formula & symmetry & case & theory & remark & E$_{form}$ [eV per atom] & experimental value \\
\hline
HfMoTi$_{2}$O$_{8}$ & Cmmm & - & GGA-PBE & doubtful: it includes the strain energy of another functional's geometry & -2.87 & - \\
W5Ge3 & I4/mcm & - & GGA-PBE & doubtful: it includes the strain energy of another functional's geometry & 0.24 & - \\
Cd$_{3}$BN$_{3}$ & P4/mmm & - & GGA-PBEsol & doubtful & 0.17 & - \\
SnSi$_{5}$Ge$_{6}$ & Cm & - & GGA-PBE & - & 0.05 & - \\
Li$_{6}$CoBi$_{2}$ & P$\bar{6}$2m & - & LDA & doubtful: it includes the strain energy of another functional's geometry & -0.09 & - \\
InBNSb & P3m1 & - & PBE+D4 & - & 0.12 & - \\
Ga$_{3}$AlAs$_{3}$Sb & Cm & - & PET-OMat-S+D3(BJ) (machine-learned potential) & - & -0.24 & - \\
InGa$_{2}$AlP$_{4}$ & P$\bar{4}$m2 & - & PBEsol+D3(BJ) & - & -0.33 & - \\
GeBi$_{3}$SbSe$_{7}$ & P3m1 & - & r²SCAN & doubtful: it includes the strain energy of another functional's geometry & -0.34 & - \\
BaSrHf2Au4Bi4 & R3m & - & GGA-PBEsol & - & -0.38 & - \\
KLiNb$_{2}$O$_{6}$ & R32 & - & GGA-PBE & doubtful: it includes the strain energy of another functional's geometry & -2.46 & - \\
Tl$_{3}$Cu$_{5}$O$_{4}$ & Cm & - & MACE-MPA-0 (machine-learned potential) & - & -0.52 & - \\
Ta$_{2}$Mo$_{2}$O$_{11}$ & R$\bar{3}$m & - & LDA & doubtful: it includes the strain energy of another functional's geometry & -2.68 & - \\
Sn3PtSe8 & P-3m1 & - & PET-OMat-S (machine-learned potential) & doubtful: it includes the strain energy of another functional's geometry & -0.35 & - \\
ZrSi$_{3}$ & I4/mmm & - & PET-MAD-S 1.6 (machine-learned potential) & - & -0.19 & - \\
SnCO$_{4}$ & Cc & - & PBE+D3(BJ) & doubtful: it includes the strain energy of another functional's geometry & -1.22 & - \\
Ga$_{2}$AlAs$_{3}$ & P3m1 & - & r²SCAN & doubtful: it includes the strain energy of another functional's geometry & -0.51 & - \\
PbSiAs2 & R3m & - & GGA-PBE & - & 0.24 & - \\
cubic lead titanium oxide & Pm$\bar{3}$m & starting from the Pm-3m structure & rVV10 & doubtful: it includes the strain energy of another functional's geometry & -2.54 & PbTiO3 (P4mm): formation enthalpy -1191 kJ/mol, or -2.468 eV/atom (single crystal, 298 K, Knudsen effusion mass spectrometry with DSC heat capacities) \\
niobium(IV) oxide & I4$_{1}$/amd & - & GGA-PBEsol & - & -2.65 & NbO2 (α, I41/a): formation enthalpy -795.3 kJ/mol (298 K) \\
platinum monosilicide & Pm$\bar{3}$m & - & PET-OMAD-S (machine-learned potential) & - & -0.30 & PtSi (Pnma): formation enthalpy -120 kJ/mol (298.15 K) \\
cubic perovskite LiWO$_{3}$ & Pm$\bar{3}$m & - & GGA-PBEsol & - & -2.11 & - \\
Ca$_{2}$TiRuO$_{6}$ & P4/mmm & - & GGA-PBEsol & - & -2.52 & - \\
Pd3Bi2AlCl2 & No. 119 & - & PBE+D3(BJ) & - & -0.48 & - \\
HfSi$_{2}$O$_{6}$ & C222 & - & LDA & - & -3.16 & - \\
IrCu & C2/m & - & r2SCAN+D3(BJ) & - & 0.47 & - \\
TaNbMo$_{2}$C$_{2}$ & P3m1 & ordered P3m1 structure with 20% unlike-atom pairs & LDA & - & -0.37 & - \\
GaB$_{3}$N$_{2}$Sb$_{2}$ & Cm & - & PBE+D3(BJ) & - & 0.03 & - \\
CrCoSeTe & P3m1 & - & r²SCAN & doubtful: it includes the strain energy of another functional's geometry & -0.33 & - \\
Sr2TiHfO6 & Fm-3m & - & GGA-PBE & doubtful: it includes the strain energy of another functional's geometry & -3.44 & - \\
PtAgCuNi & Pmmm & - & PET-OMat-S (machine-learned potential) & - & 0.01 & - \\
ZrTiN2 & P4/mmm & - & MS2 & - & -1.78 & - \\